Calculated properties

According to r²SCAN+D4, Sb$_2$Te$_3$ in P2$_1$/m, monoclinic has a net magnetization of 0.00 μ_B/atom.

According to r²SCAN+U, CrF$_2$ in P4$_2$/mmc, tetragonal has a formation energy from the elements of -2.56 eV per atom. When CrF2 (P21/c) is measured, the formation enthalpy is -778 kJ/mol (298 K).

According to r2SCAN meta-GGA, VRe5B3 in C2 (no spin) has a formation energy from the elements of -0.36 eV per atom.

At the r2SCAN meta-GGA level, Ge$_3$IrLiMn$_7$ in Imm2, orthorhombic shows a net magnetization of 0.23 μ_B/atom.

At the r2SCAN meta-GGA level, rocksalt NRh shows a calculated band gap of 0.00 eV.

At the DFT (PBEsol) level, OsO2 in I4/m (compare: structure) shows a V$_0$ (PBEsol) of 11.33 Å3/atom and a PBEsol formation energy of -0.890 eV per atom. In the lab, OsO2 (P42/mnm) shows a volume of 10.75 Å³/atom (diffraction) and a formation enthalpy of -70.4 kcal/mol (298 K).

At the r²SCAN+rVV10 level, Cl$_6$IrRb$_2$ in Fm-3m, cubic shows a formation energy from the elements of -1.52 eV per atom. Measurements on Cl6IrRb2 (Fm-3m) find a formation enthalpy of -1.402 eV/atom (298 K).

According to HSE06 hybrid DFT, cubic Cl$_3$CsSn in Pm-3m, cubic has a calculated band gap of 1.30 eV. In the lab, it shows a band gap of 2.83 eV (cubic perovskite, powder, 300 K, UV-visible diffuse reflectance).

At the DFT (PBE) level, CCa$_8$Ge in Fm-3m, cubic shows a mean atomic volume of 34.3 Å3/atom.

At the r²SCAN+rVV10 level, Re$_5$S$_2$Ta$_8$W$_3$ in P4mm, tetragonal shows a formation energy from the elements of -0.47 eV per atom.

At the r2SCAN meta-GGA level, H$_6$LiMgPd in F-43m, cubic shows a mean atomic volume of 7.9 Å3/atom.

According to r²SCAN+rVV10, B$_3$FO$_4$ in Pc, monoclinic has a mean atomic volume of 10.4 Å3/atom.

According to r2SCAN meta-GGA, F$_3$RbRh in Pm-3m, cubic has a largest atom-resolved magnetic moment of 0.81 Bohr magnetons, a μ$_{0M}$ of 0.15 T and an abs((N_↑ − N_↓)/(N_↑ + N_↓)) at E$_F$ of 100 %.

At the r²SCAN+rVV10 level, CsCuI$_2$ in C2/c, monoclinic shows a net magnetization of 0.00 μ_B/atom.

At the DFT (PBE) level, beta-GaLiO$_2$ shows a mean atomic volume of 11.2 Å3/atom. In the lab, it shows a volume of 10.75 Å³/atom (diffraction).

At the r2SCAN meta-GGA level, GdIO$_4$Sb$_2$ in P4/mmm, tetragonal shows a G of 42 GPa and a Young's modulus (Y) of 105 GPa.

According to r2SCAN meta-GGA, As$_2$CdO$_6$ in P-31m, trigonal has a calculated smallest direct band-gap energy E$_g$,dir of 3.44 eV.

At the r2SCAN meta-GGA level, FePt$_3$V$_2$ in Cmmm, orthorhombic shows a formation energy from the elements of -0.56 eV per atom.

According to r2SCAN meta-GGA, TmAgSe2 in P212121 has a crystal density of 7.48 g cm⁻³ and a formation energy ΔE$_{cp}$ relative to the most competing phases of 2 meV per atom. In experiments on TmAgSe2 (P212121), the density is 7.35 g/cm³ (orthorhombic, AgErSe2 type, X-ray density).

According to DFT (PBE), CuO$_2$Se$_2$Y$_2$ in P-4m2, tetragonal has a formation energy from the elements of -2.19 eV per atom.

According to HSE06 hybrid DFT, F$_4$MnRb in P2$_1$/c, monoclinic has a calculated smallest direct band-gap energy E$_g$,dir of 3.87 eV.

At the DFT (PBE) level, BaSTe in Cmcm, orthorhombic shows a formation energy from the elements of -1.33 eV per atom.

According to r2SCAN meta-GGA, hexagonal BiK$_3$ in P6$_3$/mmc, hexagonal has an ε$_∞$ (r2SCAN) of 7.19.

At the HSE06 hybrid DFT level, NiO$_4$Os in P2/c, monoclinic shows an E$_g$^HSE06 of 1.10 eV.